First-principles data

Co4Si3P in R3 by r²SCAN → volume 10.5 Å3/atom
orthorhombic lanthanum chromite by HSE → volume 11.7 Å3/atom [experiment: volume = 11.77 Å³/atom (diffraction)]
Ru2ZnSe4S in Pca21 by r²SCAN → volume 18.0 Å3/atom
potassium hexafluoronickelate(IV) in Fm-3m by r²SCAN+U → volume 14.4 Å3/atom
V4SeS8I4 in P4/nmm by r²SCAN+rVV10 → volume 28.4 Å3/atom
CsTlSn2Se6 in P1 by HSEsol → volume 32.2 Å3/atom
AuTlI2 in I-42m by r²SCAN+rVV10 → volume 36.3 Å3/atom
Hf2MnIr in P4/mmm by r²SCAN → volume 16.4 Å3/atom
Zr2TlO5F in Cm by r²SCANh → volume 12.1 Å3/atom
FeNa2O3 in C2/c by r²SCAN+U → volume 12.4 Å3/atom
FeNiO2 in I41/amd by r²SCAN+U → volume 9.7 Å3/atom
NaY2I6 in P312 by r²SCAN+rVV10 → volume 38.9 Å3/atom
NaHSe in Ama2 by r²SCAN → volume 22.0 Å3/atom
Y3LaI6 in Cm by r²SCAN+rVV10 → volume 37.8 Å3/atom
CaVO2(SO3) in P-1 by r²SCAN → volume 12.2 Å3/atom
InIrTh in Pnma by r²SCAN → volume 22.7 Å3/atom
AlHoS3 in R32 by r²SCAN+rVV10 → volume 20.8 Å3/atom
SnInPt in F-43m by r²SCAN → volume 22.1 Å3/atom
SrFe2O7B2 in R-3 by r²SCAN → volume 15.1 Å3/atom
ZnNa2O2 in C2/c by r²SCAN+U → volume 13.2 Å3/atom
calcium hydroxide in P-3m1 by r²SCAN+rVV10 → volume 10.5 Å3/atom [experiment: volume = 10.96 Å³/atom (diffraction)]
CrBeCs2Cl6 in P21/m by r²SCAN+rVV10 → volume 29.0 Å3/atom
Ba(OH)2·H2O in Pnn2 by r²SCAN+rVV10 → volume 10.2 Å3/atom
Mn2BeCs2Se4 in P42/nnm by r²SCAN+rVV10 → volume 28.1 Å3/atom
TlAg3Se2 in C2/m by GGA-PBE → volume 24.6 Å3/atom
ilmenite silver antimonate by r²SCAN+rVV10 → volume 13.6 Å3/atom [experiment: AgSbO3 (Fd-3m): volume = 13.44 Å³/atom (298 K, diffraction)]
B3O4F in P21 by r²SCAN → volume 7.7 Å3/atom
NaCs2Cl3 in P63/mmc by r²SCAN+rVV10 → volume 37.9 Å3/atom
OsW3C3 in P3m1 by r²SCAN+rVV10 → volume 10.9 Å3/atom
strontium diazenide in I4/mmm, NM calculation by HSE → volume 15.2 Å3/atom
lithium tetrafluoroborate in P31 by r²SCAN → volume 14.9 Å3/atom [experiment: LiBF4 (P3121): volume = 12.67 Å³/atom (200 K, diffraction)]
Ni4Hf4S11 in P-3m1 by r²SCAN → volume 20.4 Å3/atom